compound	symmetry	system	method	remark	result	experiment
WTi$_2$Hf$_3$	Cmmm	-	PBEsol	-	E$_f$ 0.10 eV atom⁻¹	-
Ba$_4$SbBr$_5$	C2/m	Se substitutional on Br (3-fold site), 1 out of 15	RS-DDH	doubtful	computed width of the largest electronic gap close to E$_F$ 1.552 eV	-
Zn$_2$PdNi$_{11}$Mo$_2$	I4/mmm	-	PET-OMat-S (machine-learned potential)	-	E$_f$ -0.11 eV atom⁻¹	-
NiInO$_3$	Pnma	(001) facet, film thickness 7.6 Å	PBEsol	doubtful	vacuum work function 5.92 eV	-
YPd2Sn	Fm-3m	(110) surface, 7.1 Å film	HSE06	-	computed energy band gap 0.00 eV	bulk YPd2Sn (Fm-3m): band gap 0 eV (a metal, no gap)
SrFeCr2O8	P-3m1	neutral O vacancy (1-fold site), 36-atom cell	r2SCAN+rVV10	-	maximum atom-resolved spin moment 3.755 μB	-
Hf3TiAs4	P3m1	(11-20) surface, 9.3 Å film	PBEsol	-	density of states within about 0.2 eV of the Fermi energy 0.589 states/eV per atom	-
Ru$_7$B$_3$	P6$_3$mc	Pt substitutional on Ru (site 1 of 3), 1 out of 28	MACE-MPA-0 (machine-learned potential)	-	substitution energy E$_{sub}$ -0.05 eV	-
VCo5	C2/m	-	r2SCAN	doubtful	average distance from Co to its 12 nearest neighbors 2.505 Å	-
BiAgSrBa	F$\bar{4}$3m	(110) facet, film thickness 5.7 Å	PET-OMat-S (machine-learned potential)	-	surface energy per unit area 0.39 J/m^2	-
Ni$_2$PdSi$_2$	P4/mbm	-	PBEsol	-	E$_f$ -0.61 eV atom⁻¹	-
K2PuCl6	C2/m	(110) surface, 5.9 Å film	PBEsol	-	conduction band minimum below the vacuum level 5.53 eV	-